{"formula": "CuPt-ordered GaAs₀.₅Sb₀.₅", "sg": "R3m, #160", "case": "-0.5% uniaxial strain along [0001]", "xc": "PBEsol", "mean atomic volume [Å3/atom]": 25.5}
{"formula": "tetragonal ordered Ge₀.₅Si₂.₅N₄", "sg": "I4̄, #82", "case": "+3% biaxial strain in the (001) plane", "xc": "MACE-MPA-0 (machine-learned potential)", "mean atomic volume [Å3/atom]": 10.3}
{"formula": "monoclinic ordered Hf₀.₅Zr₀.₅O₂", "sg": "P2₁, #4", "case": "+1.5% biaxial strain in the (010) plane", "xc": "PBEsol", "mean atomic volume [Å3/atom]": 11.3}
{"formula": "Bi2Sb2S3Te3", "sg": "Cm", "case": "-1.5% uniaxial strain along [010]", "xc": "PET-MAD-S 1.6+D3(BJ) (machine-learned potential)", "mean atomic volume [Å3/atom]": 29.4}
{"formula": "monoclinic TaTiGe₂Si₂", "sg": "C2, #5", "xc": "PBE", "mean atomic volume [Å3/atom]": 15.3}
{"formula": "tetragonal RhIr", "sg": "P4/mmm, #123", "case": "-0.75% biaxial strain in the (001) plane", "xc": "vdW-DF-cx", "mean atomic volume [Å3/atom]": 13.7}
{"formula": "L12 Ru₃Nb", "sg": "Pm3̄m, #221", "xc": "PBEsol", "mean atomic volume [Å3/atom]": 14.2}
{"formula": "cubic Zn₃AsSb", "sg": "Pm3̄m, #221", "xc": "vdW-DF-C09", "mean atomic volume [Å3/atom]": 22.0}
{"formula": "orthorhombic NiCoGeSi", "sg": "Pmm2, #25", "case": "-2.4% biaxial strain in the (010) plane", "xc": "PBEsol", "mean atomic volume [Å3/atom]": 11.6}
{"formula": "cubic Al₂CoPt", "sg": "Fm3̄m, #225", "xc": "r2SCAN", "mean atomic volume [Å3/atom]": 13.2}
{"formula": "rhombohedral AlBNAs", "sg": "R3m, #160", "xc": "PET-OMat-S (machine-learned potential)", "mean atomic volume [Å3/atom]": 12.7}
{"formula": "orthorhombic TaTiGe₄", "sg": "F222, #22", "xc": "MACE-MPA-0 (machine-learned potential)", "mean atomic volume [Å3/atom]": 16.1}
{"formula": "rhombohedral GaAl₂LuO₆", "sg": "R3, #146", "xc": "MACE-MPA-0 (machine-learned potential)", "mean atomic volume [Å3/atom]": 10.1}
{"formula": "rhombohedral MgGaInO₄", "sg": "R3m, #160", "case": "+0.5% uniaxial strain along [0001]", "xc": "PBEsol", "mean atomic volume [Å3/atom]": 11.7}
{"formula": "orthorhombic ordered TaAs₀.₅P₀.₅", "sg": "Imm2, #44", "case": "+0.5% biaxial strain in the (001) plane", "xc": "PBE", "mean atomic volume [Å3/atom]": 16.8}
{"formula": "Cu3Au-type Pt₃Ti", "case": "+2.4% biaxial strain in the (001) plane", "experimental value": "unstrained Pt3Ti (Pm-3m): volume = 14.80 Å³/atom (diffraction)", "xc": "r2SCAN", "mean atomic volume [Å3/atom]": 15.4}
{"formula": "rhombohedral CdPbSeTe", "sg": "R3m, #160", "case": "at 2 GPa", "xc": "PBE", "mean atomic volume [Å3/atom]": 28.2}
{"formula": "hexagonal ordered Sn₀.₅Ge₀.₅", "sg": "P6₃mc, #186", "xc": "WC", "mean atomic volume [Å3/atom]": 29.2}
{"formula": "triclinic SnCdSiGeO₇", "sg": "P1, #1", "xc": "SevenNet-0+D3(BJ) (machine-learned potential)", "mean atomic volume [Å3/atom]": 12.7}
{"formula": "monoclinic AlScO₃", "sg": "C2/m, #12", "experimental value": "AlScO3 (Pnma): volume = 9.30 Å³/atom (293 K, diffraction)", "xc": "PBE", "mean atomic volume [Å3/atom]": 11.5}
{"formula": "hexagonal ZnLi₆S₄", "sg": "P6₃mc, #186", "xc": "r2SCAN", "mean atomic volume [Å3/atom]": 16.0}
{"formula": "tetragonal In₂GaNAs₂", "sg": "I4̄m2, #119", "xc": "PBE+D4", "mean atomic volume [Å3/atom]": 22.1}
{"formula": "YIn3N4", "sg": "Pm-3m", "xc": "r2SCAN", "mean atomic volume [Å3/atom]": 13.2}
{"formula": "CaZnO2", "sg": "P-4m2", "case": "+0.75% biaxial strain in the (001) plane", "xc": "PBEsol", "mean atomic volume [Å3/atom]": 12.9}
{"formula": "BaMgCd2O4", "sg": "P4/mmm", "xc": "MACE-MPA-0 (machine-learned potential)", "mean atomic volume [Å3/atom]": 15.6}
{"formula": "sinoite (Si₂N₂O)", "case": "+0.5% biaxial strain in the (001) plane", "experimental value": "unstrained Si2N2O (Cmc21): volume = 11.81 Å³/atom (diffraction)", "xc": "PET-OMat-S (machine-learned potential)", "mean atomic volume [Å3/atom]": 12.3}
{"formula": "ζ-Nb₄C₃", "case": "-0.5% uniaxial strain along [11-20]", "xc": "MEAM (force field)", "remark": "doubtful: the cells may differ in a second way, such as a distortion that only some of them made, so their differences needn't come from the stated change", "mean atomic volume [Å3/atom]": 12.9}
{"formula": "NaSr2SiBr", "sg": "P4mm", "xc": "PBEsol", "mean atomic volume [Å3/atom]": 42.3}
{"formula": "Mg3Sb2", "sg": "P-3m1", "case": "-3% biaxial strain in the (10-10) plane", "experimental value": "unstrained Mg3Sb2 (P-3m1): volume = 26.18 Å³/atom (diffraction)", "xc": "PBEsol", "mean atomic volume [Å3/atom]": 25.0}
{"formula": "orthorhombic PbFe₂Sb₃O₈", "sg": "Ama2, #40", "xc": "PBE+U", "mean atomic volume [Å3/atom]": 16.4}
{"formula": "trigonal MoTiN₂", "sg": "P3̄m1, #164", "xc": "PBEsol", "mean atomic volume [Å3/atom]": 9.6}
{"formula": "trigonal ordered Si₀.₅Sn₀.₅", "sg": "P3m1, #156", "case": "-0.5% biaxial strain in the (0001) plane", "xc": "GFN1-xTB (tight binding)", "mean atomic volume [Å3/atom]": 27.2}